DFT results

Q: What does r2SCAN+SOC give for a sheet of W2Se3Te?
A: The mean electron effective mass is 0.45 m_e.

Q: What does GGA-PBEsol give for C2 Ga1 V1 (space group P3m1, No. 156)?
A: The calculated smallest direct gap is 1.210 eV.

Q: What does GGA-PBE give for Cd1 Mg1 O3 Zn1 (space group P3m1, No. 156) (+4.5% uniaxial strain along [0001])?
A: The lowest optical phonon at the zone centre (negative if imaginary) is 62.62 cm⁻¹.

Task: estimate the MACE-MPA-0 (machine-learned potential) result for Bi5 Sb3 (space group R3m, No. 160).
Answer: volume 35 Å³/atom

Task: estimate the r2SCAN meta-GGA result for As1 La1 Li3 P1 (space group P3m1, No. 156).
Answer: volume 19 Å³/atom

Task: estimate the GGA-PBE result for In1 N3 Sc2 (space group Immm, No. 71) (-3% uniaxial strain along [010]).
Answer: longest distance from In to its first shell of neighbours 2.386 Å and mean transverse strain 0.922 %

Task: estimate the GGA-PBEsol result for CdZnGe2O6 (space group R3) (on the lattice of CdZnSn2O6).
Answer: mean distance to the nearest neighbour 1.982 Å and mean distance from the Ge site to its 6 nearest neighbours 1.993 Å

Task: estimate the CHGNet 0.3.0+D3(BJ) (machine-learned potential) result for ordered Ba0.5Sr0.5HfO3 (space group P4/mmm, No. 123) (+1.6% uniaxial strain along [100], other dimensions held).
Answer: energy relative to the unstrained cell 3.448 meV/atom and uniaxial stress, positive in tension 4.755 GPa

Task: estimate the DFT-LDA result for In3Ga2P5 (space group I-4m2) (+1.2% uniaxial strain along [100]).
Answer: mean electron effective mass 0.07 m_e

Q: What does GGA-PBE give for In1 O2 Rb3 (space group R-3c, No. 167) (remark: doubtful: the gap is so narrow that the bands may be crossed or inverted)?
A: The calculated band gap is 0.0 eV.

Q: What does r2SCAN meta-GGA give for HfZrGe2O8 (space group C2/m) (+0.5% uniaxial strain along [010])?
A: The mean electron effective mass is 0.36 m_e.

Task: estimate the GW (G0W0 from PBE) result for w-BN (-1.5% biaxial strain in the (0001) plane).
Answer: calculated smallest direct gap 10.33 eV
In experiments on BN (hexagonal (layered), P63/mmc), the smallest direct gap is 6.42 eV (film, 300 K, photocurrent excitation spectroscopy).

Task: estimate the PET-MAD-S 1.6 (machine-learned potential) result for C2 Ru1 W1 (space group P3m1, No. 156) (remark: without LO-TO splitting).
Answer: highest zone-center phonon frequency 693 cm-1

Task: estimate the GGA-PBE result for Fe1 O6 Pb2 Ta1 (space group P4/mmm, No. 123) (+1% biaxial strain in the (100) plane).
Answer: volume 13 Å³/atom

Task: estimate the GGA-PBE result for Mg3ZnO4 (space group P4/mmm).
Answer: energy relative to the R-3m structure -1.01 meV/atom

Q: What does GGA-PBEsol give for LiAlVP3 (space group Ama2)?
A: The formation energy is -0.3 eV/atom.